{"compound": "TlPF6", "space_group": "R-3", "method": "DD-RSH-CAM", "calculated smallest direct gap [eV]": 9.757}
{"compound": "Cd6S5Se", "space_group": "P3m1", "method": "B3PW91", "calculated smallest direct gap [eV]": 2.060}
{"compound": "Ag2AsOF5", "space_group": "Imm2", "method": "GW (G₀W₀@r2SCAN)", "calculated smallest direct gap [eV]": 4.813}
{"compound": "Zn3GaAlSe6 (zinc gallium aluminum selenide)", "space_group": "R3m", "method": "HISS", "calculated smallest direct gap [eV]": 0.441, "hole effective mass (harmonic mean over directions) [m_0]": 0.324}
{"compound": "NaAg3SiSe4", "space_group": "P-43m", "method": "GW (G₀W₀@HSE06)", "calculated smallest direct gap [eV]": 2.150}
{"compound": "gurimite (Ba3V2O8)", "system": "(0001) in-plane biaxial strain of -1.5%", "observed": "unstrained Ba3V2O8 (rhombohedral, R-3m): optical gap = 4.0 eV (fundamental absorption boundary, optical absorption)", "method": "HSE06", "calculated smallest direct gap [eV]": 5.691, "strain-induced change in total energy [meV atom⁻¹]": 2.837, "average in-plane stress (tensile positive) [GPa]": -1.947}
{"compound": "Cd2ZnSe3 (cadmium zinc selenide)", "space_group": "P3m1", "system": "fixed Cd2ZnS3 cell", "observed": "unstrained Cd2ZnSe3 (alloy, P63mc): band gap = 1.99 eV (295 K, photoluminescence)", "method": "HISS+SOC", "calculated smallest direct gap [eV]": 2.183}
{"compound": "MgCd3S3Se", "space_group": "P3m1", "system": "at 1 GPa", "method": "HSE03", "calculated smallest direct gap [eV]": 1.851}
{"compound": "orthorhombic ZnGeN2", "space_group": "Pna21", "system": "+0.75% biaxial strain in the (001) plane", "observed": "unstrained ZnGeN2 (Pna21): band gap = 3.2 eV (powder, diffuse reflectance at room temperature)", "method": "HSE06", "calculated smallest direct gap [eV]": 3.247}
{"compound": "N2O", "space_group": "Pnma", "system": "at 1 GPa", "method": "PBEsol+D3(BJ)", "calculated smallest direct gap [eV]": 5.805}
{"compound": "Cs6OTe2", "space_group": "Fm-3m", "method": "HSE06", "calculated smallest direct gap [eV]": 2.360, "hole effective mass (harmonic mean over directions) [m_0]": 0.649}
{"compound": "ScAl3N4 (scandium aluminum nitride)", "space_group": "R3m", "method": "AM05", "calculated smallest direct gap [eV]": 3.211}
{"compound": "LaLuCo2Si2 (lanthanum lutetium cobalt silicide)", "space_group": "Imma", "system": "uniaxial [100] strain of -2.4%", "method": "HSE06", "remark": "doubtful", "calculated smallest direct gap [eV]": 0.496}
{"compound": "BaSe", "space_group": "Fm-3m", "system": "on the lattice of PbSe", "observed": "unstrained BaSe (NaCl type, Fm-3m): smallest direct gap = 3.66 eV (single crystal, 2 K, direct gap at X point)", "method": "B3LYP", "calculated smallest direct gap [eV]": 2.709}
{"compound": "ferroelectric orthorhombic HfO2", "system": "uniaxial [100] strain of +1%", "observed": "unstrained HfO2 (phase not stated): smallest direct gap = 5.9 eV", "method": "CAM-B3LYP", "calculated smallest direct gap [eV]": 9.490}
{"compound": "Mg2Al2Te4Se", "space_group": "P-3m1", "system": "+1% [1-100] uniaxial strain, lateral dimensions fixed", "method": "ωB97X", "calculated smallest direct gap [eV]": 6.042}
{"compound": "CdMg2S2Se", "space_group": "R3m", "method": "evGW0@r2SCAN", "calculated smallest direct gap [eV]": 3.135}
{"compound": "Zn2SSe", "space_group": "P-4m2", "system": "+1.6% biaxial strain in the (001) plane", "method": "LDA", "calculated smallest direct gap [eV]": 1.568}
{"compound": "HfSi5C6", "space_group": "R3", "system": "(0001) in-plane biaxial strain of -3%", "method": "evGW@r2SCAN", "calculated smallest direct gap [eV]": 3.145}
{"compound": "NaHS", "space_group": "P21/m", "method": "HSE06", "calculated smallest direct gap [eV]": 4.412}
{"compound": "Al5PSb4", "space_group": "R3m", "system": "P = 3 GPa", "method": "vdW-DF2", "calculated smallest direct gap [eV]": 0.187}
{"compound": "MgLuAlO4 (magnesium lutetium aluminum oxide)", "space_group": "Imma", "system": "+2% [010] uniaxial strain, lateral dimensions fixed", "method": "HSE06", "calculated smallest direct gap [eV]": 4.890}
{"compound": "GaAlN2 (gallium aluminum nitride)", "space_group": "Pmn21", "system": "(001) in-plane biaxial strain of -1.5%", "method": "HSE06", "calculated smallest direct gap [eV]": 4.354}
{"compound": "RbYIn2F6", "space_group": "R3", "system": "at 6 GPa", "method": "HSE06", "calculated smallest direct gap [eV]": 4.029}